Simulation summary

EuSO4 (#11)
functional: r2SCAN
formation enthalpy: -2.32 eV atom⁻¹

Fe2Co3NiSi2 (P-4m2)
functional: r2SCAN
largest atom-resolved magnetic moment: 3.05 Bohr magnetons
μ_0M_s: 1.44 T
magnitude of the spin polarization at the Fermi level: 47 %
energy by which FM order is favored over the best competing order: 182 meV per magnetic atom

theophrastite (NiO2H2)
functional: HSE06
calculated energy band gap: 4.55 eV
observed: band gap = 3.5 eV (powder, UV-Vis diffuse reflectance edge)

V2CrSe3 (#193)
functional: r2SCAN
formation enthalpy: -0.91 eV atom⁻¹

Cs3La3Sb4 (I-43d)
functional: r2SCAN+rVV10
calculated energy band gap: 1.00 eV

Be2CaSb2 (#164)
functional: r2SCAN+rVV10
mean atomic volume: 21.9 A^3/atom

Ba2ZnBi2 (Pmmn)
functional: r2SCAN
ρ: 6.55 g/cm^3
atomisation energy per atom: 2.94 eV atom⁻¹
total density of states (TDOS) at EF: 0.03 per eV per atom

RuK3O4 (#2)
functional: r2SCAN
largest atom-resolved magnetic moment: 1.38 Bohr magnetons
μ_0M_s: 0.26 T

InNiLa2O6 (#2)
functional: r2SCAN+U
formation enthalpy: -2.63 eV atom⁻¹

MoLa2O6 (#164)
functional: r2SCAN
formation enthalpy: -3.05 eV atom⁻¹

ScB3C (#65)
functional: r2SCAN
mean atomic volume: 9.9 A^3/atom

Sn2GaV2 (#64)
functional: r2SCAN
mean atomic volume: 17.5 A^3/atom
observed: volume = 17.69 Å³/atom (diffraction)

Pt2CrV (#123)
functional: PBEsol
ρ: 14.92 g/cm^3
total density of states (TDOS) at EF: 0.67 per eV per atom

Mo6Mn6P7 (P-6)
functional: r2SCAN
ρ: 7.14 g/cm^3
formation energy with respect to competing phases: 1 meV per atom
atomisation energy per atom: 4.61 eV atom⁻¹
total density of states (TDOS) at EF: 0.42 per eV per atom

HgTl2SiSe4 (#121)
functional: r2SCAN+rVV10
rigidity modulus: 13 GPa
elastic modulus (E): 35 GPa

LaNiC2 (I41md)
functional: r2SCAN
magnetization M: 0.13 μB/atom